We ran PBEsol on tetragonal yttrium oxide Y2O3 (P-4m2) and found that its bulk modulus K is 117 GPa. Experimentally, Y2O3 (C-type cubic bixbyite, Ia-3) has a bulk modulus of 147 GPa (powder, high-pressure XRD).
We ran PBEsol on trigonal lead hafnium zirconium oxide Pb3HfZr2O9 (P3m1) and found that its bulk modulus K is 136 GPa.
When epsilon-FeSi is calculated with CHGNet 0.3.0 (machine-learned potential), the bulk modulus K is 98 GPa. As measured, it has a bulk modulus of 168.9 GPa (ultrasonic interferometry with synchrotron X-rays).
We ran PET-MAD-S 1.6 (machine-learned potential) on CsKFCl (P4/mmm) and found that its bulk modulus K is 19 GPa.
When orthorhombic AlInAsSb (Pmm2) (fixed InAlPSb cell) is calculated with PET-OMat-S (machine-learned potential), the bulk modulus K is 63 GPa.
When B1 MgTe is calculated with PET-MAD-S 1.6+D3(BJ) (machine-learned potential), the bulk modulus K is 47 GPa.
When Zn7S2Se5 (R3m) is calculated with Stillinger-Weber (force field), the bulk modulus K is 74 GPa.
When stannite SnZnCu2S4 is calculated with PET-MAD-S 1.6 (machine-learned potential), the bulk modulus K is 73 GPa. Experimentally, SnZnCu2S4 (ordered kesterite, I-4) has a bulk modulus of 74 GPa (300 K, high-pressure powder XRD).
When SnC5Si2 (P3m1) is calculated with PET-OMat-S (machine-learned potential), the bulk modulus K is 165 GPa.
We ran r2SCAN on rock salt BiY (Fm-3m) and found that its bulk modulus K is 59 GPa.
We ran PET-OMat-S (machine-learned potential) on trigonal MnCoNi intermetallic (P3m1) and found that its bulk modulus K is 100 GPa.
When rutile HfO2 (P42/mnm) is calculated with PBE, the bulk modulus K is 213 GPa. Measurements on HfO2 (PbCl2 type, Pnma) find a bulk modulus of 340 GPa.